- tetragonal Ca2SrHf2O7 (I4/mmm, #139): PET-MAD-S 1.6 (machine-learned potential) lowest q = 0 optical phonon frequency ν_opt (minus sign if imaginary) -98.00 cm^-1
- wurtzite zinc telluride, +1.2% biaxial strain in the (10-10) plane: DFT-HSE06 calculated bandgap 2.11 eV; vs measured: ZnTe (P63mc): band gap 2.3 eV (nanostructure, micro-photoluminescence of single nanowires at room temperature)
- rhombohedral NiSnF6 (R-3, #148), -2% uniaxial strain along [0001]: DFT-HSE06 average Poisson strain 1.056 %
- tetragonal TiSiC2 (P-4m2, #115), -1% uniaxial strain along [110]: DFT (LDA) strain energy per atom 0.315 meV/atom, σ (uniaxial, tension positive) -0.722 GPa
- AgAlSiSe4 (I-4), -1% uniaxial strain along [001]: MS-B86bl strain energy per atom 0.224 meV/atom, σ (uniaxial, tension positive) -0.260 GPa
- hexagonal ZrV2B6 (P6/mmm, #191): PET-OMAD-S (machine-learned potential) elastic modulus C44 217.9 GPa, VRH Poisson's ratio 0.152, vL (polycrystal) 9.742 km s⁻¹, transverse sound velocity vt of the polycrystalline aggregate 6.241 km s⁻¹, θD from the mean sound velocity 998.7 K
- orthorhombic YGaAl2N4 (Pmm2, #25), +3.6% uniaxial strain along [010]: DFT-r2SCAN average volume per atom 12.3 A^3/atom
- tetragonal BaNbAuAs2 (I-4m2, #119): MACE-MPA-0 (machine-learned potential) lowest q = 0 optical phonon frequency ν_opt (minus sign if imaginary) 40.94 cm^-1
- CsKS (P42/mmc): r2SCAN+rVV10 (remark: doubtful: it includes the strain energy of another functional's geometry) formation enthalpy -1.24 eV atom⁻¹
- monoclinic BAl3P3As (Pm, #6): DFT-r2SCAN average volume per atom 18.8 A^3/atom
- trigonal ZrTiSn2C4 (P3m1, #156): r2SCAN+rVV10 formation enthalpy 0.21 eV atom⁻¹
- orthorhombic ScGaAl2N4 (Pmm2, #25), -1% biaxial strain in the (001) plane: DFT-r2SCAN longest Al–X distance (X = first-shell neighbor) 1.916 Å, relative change in the (001) interplanar spacing 1.188 %